Calculated properties

| Compound | Symmetry | System | experiment | Method | Remark | Result |
|---|---|---|---|---|---|---|
| RbGe2SiP3 | Pmc2_1, orthorhombic | - | - | HSEsol | - | net magnetic moment μ 0.00 μB/atom |
| Nb2Ti3B4C4(0001) slab | R-3m, rhombohedral | - | - | PBEsol | - | specific surface energy 1.92 J/m2 |
| Zn4CaS5 | P2_13, cubic | - | - | r2SCAN+rVV10 | - | density 3.84 g/cm^3; atomisation energy per atom 3.61 eV atom⁻¹ |
| La4Cu2O | I4/mmm | - | - | r2SCAN+rVV10 | - | shear modulus 23 GPa; Young modulus 63 GPa |
| Sm5Sr16K3SbAsS22 | Cm, monoclinic | - | - | r2SCAN+rVV10 | - | density 4.03 g/cm^3; formation energy with respect to competing phases 30 meV/atom |
| GaInRh2(110) slab | Fm-3m, cubic | - | - | RPBE | - | H adsorption energy (RPBE) -0.25 eV |
| Sc2AsP | R-3m, rhombohedral | - | - | PBEsol | - | shear modulus 61 GPa; Young modulus 152 GPa |
| Sc4Se2S | Cmmm | - | - | r²SCAN | - | shear modulus 43 GPa; Young modulus 110 GPa |
| Ti3B8O6N8 | P21 | - | - | r²SCAN | - | formation energy -2.02 eV atom⁻¹ |
| AlGa7In2As10 | P1, triclinic | point defect H_{i} | - | r2SCAN+rVV10, against HSE06's band edges | - | depth of the defect's deepest level from the nearer band edge 0.57 eV; defect donor level below the conduction band edge 0.74 eV; acceptor level above the VBM 0.57 eV |
| bismuth tin oxide (Bi2Sn2O7) | P4_12_12, tetragonal | (103)-oriented surface | - | r²SCAN | - | specific surface energy 1.09 J/m2 |
| Ni7Co2Si3 | P4/mmm, tetragonal | - | - | r²SCAN | the magnetic order is undecided | maximum local moment m_max 1.37 μ_B; magnetization 0.00 T; spin polarization ratio at the Fermi energy (absolute value) 0.00 %; energy change from FM to the most stable non-FM ordering -2 meV per magnetic atom |
| Ca7PbO8 | Fm-3m | - | - | HSE06 | - | computed Eg 3.88 eV |
| Ta4Sr5O15 | P-3m1, trigonal | - | band gap = 4.75 eV (powder) | HSE06 | - | computed direct band gap 4.48 eV |
| NaLi2Mg2Hf4B10 | P3m1 | - | - | r²SCAN | - | formation energy -0.70 eV atom⁻¹ |
| L12 GaPt3 | - | - | - | r²SCAN | - | net magnetic moment μ 0.00 μB/atom |
| InSbO2F4(010) slab | P2/c, monoclinic | - | - | HSE06, as a correction to r2SCAN+rVV10 | from the mean of two faces 2.2 eV apart | HSE06 depth of the valence band maximum below the vacuum level 9.16 eV; EA (HSE06, most stable surface) 5.83 eV |
| SnMg23N16 | P1, triclinic | - | - | r2SCANh | - | computed Eg 0.96 eV |
| CoRe5N2 | Pmm2, orthorhombic | - | - | r²SCAN | - | V/N 11.8 Å³ per atom |
| wurtzite cadmium(II) selenide(10-10) slab | - | - | CdSe (P63mc): ionisation energy = 6.65 eV | r2SCAN+rVV10 | - | ionisation energy 5.97 eV |
| W5As4 | I4/m | - | - | PBEsol | - | bulk modulus 186 GPa |
| Sn5In2Zn5N12 | Cm, monoclinic | - | - | r2SCAN+rVV10 | - | net magnetic moment μ 0.00 μB/atom |
| PtNb2Te6 | C2/m, monoclinic | - | - | r2SCAN+D4 | - | net magnetic moment μ 0.00 μB/atom |
| NaMn2FeO6 | Pnma | - | - | r2SCAN+U | - | formation energy -1.87 eV atom⁻¹ |
| In2Mg9O12 | C2/m, monoclinic | - | - | r²SCAN | - | V/N 10.2 Å³ per atom |
| Sc6RuTe2 | P-62m | (10-10) surface | - | r2SCAN+rVV10 | - | specific surface energy 0.91 J/m2 |
| Sc2MgO4 | P4_122, tetragonal | - | - | HSEsol | - | formation energy -3.49 eV atom⁻¹ |
| PbNiHf | F-43m, cubic | - | - | r²SCAN | - | bulk modulus 128 GPa |
| Al14Zr4Ba4Te | P2/m, monoclinic | - | - | r²SCAN | - | density 3.69 g/cm^3; formation energy with respect to competing phases 101 meV/atom; atomisation energy per atom 4.15 eV atom⁻¹; electronic density of states at the Fermi level N(EF) 0.45 per eV per atom |
| MgHfSe3 | P6322 | - | - | r²SCAN | - | computed Eg 1.05 eV |
| cubic barium metastannate(100) slab | - | against: water | BaSnO3 (Pm-3m): ionisation energy = 7.01 eV, electron affinity = 3.91 eV | r2SCAN+rVV10 | from the mean of two faces 2.0 eV apart | ionisation energy I at the semilocal level 5.05 eV; semi-local DFT electron affinity (EA) 3.37 eV |
| FeGd2N3 | Immm, orthorhombic | - | - | r²SCAN | - | Wulff shape elongation 1.04; flatness of the equilibrium crystal habit 1.03; relative area of the most exposed facet family in the Wulff construction 30 %; average surface energy of the equilibrium crystal shape 1.57 J/m2; formation energy at a particle size of 5 nm -1.135 eV atom⁻¹; ECS sphericity 0.90 |